Calculated properties

## CdSe (space group Fm-3m)
PBEsol results
remark: doubtful
density of states within about 0.4 eV of the Fermi energy: 0.194 states/eV per atom

## Y2O3 (space group R-3c), (0001) surface, 14.9 Å film
PBE results
electron affinity χ: 1.22 eV
observed: Y2O3 (Ia-3): electron affinity 1.84 eV

## cadmium sulfide (space group P63/mmc, #194), (11-20) slab, t_film = 15.3 Å
HSEsol results
theoretical bandgap energy: 1.88 eV
observed: bulk CdS (P63mc): band gap 2.5 eV

## InGa2As3 (space group Imm2)
PBE results
theoretical bandgap energy: 0.00 eV